Computed values

YBCO (Ba2YCu3O7) | r2SCAN+rVV10 | bulk modulus: 134 GPa [observed: bulk modulus 125 GPa (adiabatic; optimal oxygen content, O7-δ)]
Na2Sn2Se3 [I213], start: r²SCAN | GW (G₀W₀@r2SCAN) | calculated band gap: 1.52 eV
orthorhombic barium germanide (Ba3Ge5) [Cmcm], (110) face | DFT (LDA) | γ_surf: 0.66 J/m^2
C16 FeZr2 | DFT-r2SCAN | site magnetic moment (max.): 2.26 μ_B | volume magnetization μ_0M: 0.32 T | modulus of the electron spin polarization P(E_F): 29 % | E(lowest non-FM order) − E(FM): 16 meV per magnetic atom
orthorhombic strontium lead oxide (Sr2PbO4) [Pbam] | G₀W₀@r2SCAN | bandgap calculated with G0W0: 3.01 eV [observed: band gap 1.75 eV (orthorhombic Pbam, powder, 300 K, UV-Vis diffuse reflectance)]
Hf2Ni12P7 [P-6] | DFT-r2SCAN | bulk modulus: 210 GPa
Li4Ni3Ti3O7(TeO6)(TeO3) [Cm] | r2SCAN+U | average volume per atom: 10.8 Å^3/atom
aluminum nitride (AlN) | a search for surface states (r2SCAN) (remark: may differ on a face or cut of like energy) | calculated energy depth to which empty surface states extend into the bandgap: 1.22 eV | calculated extent of occupied surface states into the band gap: 0.39 eV | calculated energy range of the band gap covered by surface states: 1.61 eV
tetragonal titanium tantalum germanide (TiTaGe) [P4/nmm], (001) face | DFT-r2SCAN | γ_surf: 1.84 J/m^2
Pd5S2 [C2/c] | r2SCAN+rVV10 | D_calc: 9.43 g/cm³ | energy above the lowest-energy combination of other phases: 52 meV per atom | cohesive energy per atom: 4.31 eV/atom | N(E_F): 0.54 per eV per atom
orthorhombic CaC2O4 [Pmna] | DFT-r2SCAN | average volume per atom: 15.6 Å^3/atom
ThTi2O6 [C2/m], (001) surface | DFT-r2SCAN (remark: on (001), next to O and Ti) | r²SCAN co-adsorption energy of adjacent H2 fragments: 0.00 eV
orthorhombic lanthanum copper silicide (La4Cu3Si) [Pmm2] | DFT-r2SCAN | D_calc: 6.31 g/cm³ | energy above the lowest-energy combination of other phases: 45 meV per atom | cohesive energy per atom: 4.31 eV/atom | N(E_F): 0.84 per eV per atom
double perovskite Ba2MgWO6 [Fm-3m] | G₀W₀@r2SCAN | bandgap calculated with G0W0: 4.78 eV
orthorhombic calcium hafnium oxide (Ca2HfO4) [Pbam], neutral O vacancy | DFT-r2SCAN | total magnetic moment change ΔM upon vacancy formation: 0.00 μ_B
orthorhombic magnesium zirconium oxide (MgZr2O5) [Cmcm] | G₀W₀@r2SCAN, before the exciton | calculated G0W0 band gap without excitonic effects: 6.88 eV
orthorhombic Hf2Sb3Te [Pnnm] | DFT-r2SCAN | bulk modulus: 85 GPa
tetragonal silver rhenium oxide (AgReO4) [I4_1/a] | DFT-HSE06 | total magnetic moment per atom: 0.00 μ_B/atom
Mg3ZnTe4 [I-42m] | G0W0 with spin-orbit coupling | calculated band gap: 3.39 eV
orthorhombic LaBO3, neutral La vacancy, lanthanum-rich environment | DFT-r2SCAN | ΔE_f: 15.28 eV
hexagonal Ta6Ba3Si4O26 [P-62m], (0001) face | DFT-r2SCAN | VBM depth below vacuum: 5.56 eV
monoclinic strontium magnesium arsenide (Sr2Mg2As3) [C2/m] | DFT-r2SCAN | formation enthalpy: -1.17 eV/atom
vysotskite (PdS) [P42/m] | RPBE (remark: +3.20 eV and +2.84 eV on other faces) | RPBE adsorption energy of C: 3.12 eV
monoclinic hafnium titanium nitride (Hf4TiN5) [C2/m] | DFT-r2SCAN | total magnetic moment per atom: 0.00 μ_B/atom